With DFT (PBEsol), we obtain for face-centered tetragonal indium (at 1 GPa) a density of 7.610 g/cm³, a mean distance to the nearest neighbour of 3.258 Å and a change in volume of -2.121 %. Experimentally, In (distorted fcc, I4/mmm) at ambient pressure has a density of 7.3 g/cm³.
With DFT (PBEsol), we obtain for cubic antiperovskite Ca₃NSb (uniaxial [001] strain of +0.8%) a density of 3.815 g/cm³, a mean distance to the nearest neighbour of 2.602 Å, a shortest distance from Ca to its first shell of neighbours of 2.399 Å, a longest distance from Ca to its first shell of neighbours of 2.421 Å and a mean transverse strain of -0.130 %.
Calculations on tetragonal Al₂GaSbAs₂ in #119 with DFT (PBEsol) yield a density of 4.391 g/cm³, a mean distance to the nearest neighbour of 2.507 Å, a lattice constant a of 4.132 Å, a lattice constant c of 17.51 Å and a mean distance from the Sb site to its 4 nearest neighbours of 2.623 Å.
With DFT (PBEsol), we obtain for GaAl2P2Sb in Cm a density of 3.712 g/cm³, a mean distance to the nearest neighbour of 2.409 Å, a lattice constant a of 13.32 Å, a lattice constant b of 4.017 Å, a lattice constant c of 5.680 Å and a β of the conventional cell of 115.2 °.
With DFT (PBEsol), we obtain for BaPbF4 in P4/mmm a density of 6.430 g/cm³, a mean distance to the nearest neighbour of 2.583 Å, a mean distance from Pb to its 8 nearest neighbours of 2.573 Å and a mean distance from Ba to its 8 nearest neighbours of 2.634 Å.
With DFT (PBEsol), we obtain for tetragonal BPSe₄ in #82 a density of 4.434 g/cm³, a mean distance to the nearest neighbour of 2.086 Å, a lattice constant a of 5.619 Å, a lattice constant c of 8.483 Å and a mean distance from the Se site to its 2 nearest neighbours of 2.152 Å.
With DFT (PBEsol), we obtain for monoclinic YTaSe₄ (yttrium tantalum selenide) in #13 a density of 6.689 g/cm³, a mean distance to the nearest neighbour of 2.566 Å, a lattice constant a of 6.478 Å, a lattice constant b of 6.868 Å, a lattice constant c of 6.747 Å and a β of the conventional cell of 104.3 °.
With r2SCAN meta-GGA, we obtain for ceria (CeO₂) (under biaxial strain of -1.5% in the (001) plane) a density of 7.272 g/cm³, a mean distance to the nearest neighbour of 2.337 Å, a shortest distance from O to its first shell of neighbours of 2.337 Å, a longest distance from O to its first shell of neighbours of 2.337 Å and a strain normal to the (001) plane of 0.915 %. In the lab, unstrained CeO2 (Fm-3m) shows a density of 7.28 g/cm³.
With DFT (PBEsol), we obtain for cubic Hf₃ZrN₄ (hafnium zirconium nitride) in #221 a density of 12.35 g/cm³, a mean distance to the nearest neighbour of 2.255 Å, a lattice constant a of 4.511 Å, a mean distance from Zr to its 6 nearest neighbours of 2.255 Å and a mean distance from Hf to its 6 nearest neighbours of 2.255 Å.
Calculations on zinc-blende boron phosphide in #216 (uniaxial [001] strain of +0.8%) with DFT (PBEsol) yield a density of 2.989 g/cm³, a mean distance to the nearest neighbour of 1.961 Å, a shortest distance from P to its first shell of neighbours of 1.961 Å, a longest distance from P to its first shell of neighbours of 1.961 Å and a mean transverse strain of -0.147 %. Experimentally, unstrained BP (cubic, F-43m) has a density of 2.97 g/cm³.
Calculations on tetragonal NaLiBr₂ (sodium lithium bromide) in #123 with DFT (PBEsol) yield a density of 3.388 g/cm³, a mean distance to the nearest neighbour of 2.853 Å, a mean distance from Na to its 6 nearest neighbours of 2.854 Å and a mean distance from Li to its 6 nearest neighbours of 2.854 Å.
Calculations on cubic thallium chloride in #225 with r2SCAN meta-GGA yield a density of 5.994 g/cm³, a mean distance to the nearest neighbour of 3.215 Å, a lattice constant a of 6.429 Å and a mean distance from the Tl site to its 6 nearest neighbours of 3.215 Å. As measured, it has a density of 6.37 g/cm³ (NaCl structure). As measured, TlCl (Fm-3m) has a = 6.3 Å (film).